Simulation summary

crystal	symmetry	system	functional	remark	result	experiment
monoclinic Ba2HgO2Cl2	No. 12	-	HSE06	-	computed minimum direct band gap 5.539 eV	-
chalcopyrite lithium aluminum ditelluride	-	-	AM05	-	computed minimum direct band gap 2.406 eV	-
monoclinic Cs2NaInI4	No. 10	(001)-plane biaxial strain: +2%	HSE06	-	computed minimum direct band gap 3.623 eV	-
trigonal MgZn2SeTe2	No. 156	in the unit cell of CdZn2SeTe2	HSE06	-	computed minimum direct band gap 1.661 eV	-
MgCd4Se5	R3m	-	HSE06	-	computed minimum direct band gap 1.757 eV	-
tetragonal SrGaAlTe4	No. 125	-	PBEsol	-	computed minimum direct band gap 0.689 eV	-
tetragonal GaAl2P2As	No. 119	(001)-plane biaxial strain: +1.5%	HSE06	-	computed minimum direct band gap 2.272 eV	-
monoclinic AgMgInSe3	No. 8	-	HISS+SOC	-	computed minimum direct band gap 1.600 eV	-
rhombohedral ordered Sn0.25Si0.75	No. 166	-	vdW-DF-C09	doubtful: the gap is so narrow that the bands may be crossed or inverted	computed minimum direct band gap 0.307 eV	-
trigonal InGa5P4As2	No. 156	-	evGW0@r²SCAN	-	computed minimum direct band gap 1.409 eV	-
rhombohedral Ba2AgSb	No. 160	-	LDA	-	computed minimum direct band gap 0.787 eV	-
B7P2As3Sb2	R3m	+2.4% biaxial strain in the (11-20) plane	HSE06	-	computed minimum direct band gap 1.839 eV; energy difference ΔE with respect to the unstrained lattice 17.43 meV per atom; half-trace of the in-plane stress tensor (compression negative) 7.858 GPa	-
monoclinic KO3Cl	P21/m	-	vdW-DF-C09	doubtful: it relaxed to a cell whose proportions differ from the given one's by over 8%	computed minimum direct band gap 4.940 eV	band gap = 8.0 eV (reflection and photoemission yield spectra)
rhombohedral CdIn2SiO6	No. 146	(0001)-plane biaxial strain: +2.25%	HSE06	-	computed minimum direct band gap 3.007 eV	-
orthorhombic In3Al2P2As3	No. 44	-	HSE06	-	computed minimum direct band gap 1.474 eV	-
trigonal RbLiSnCl6	No. 149	pressure: 1 GPa	HISS	-	computed minimum direct band gap 5.173 eV	-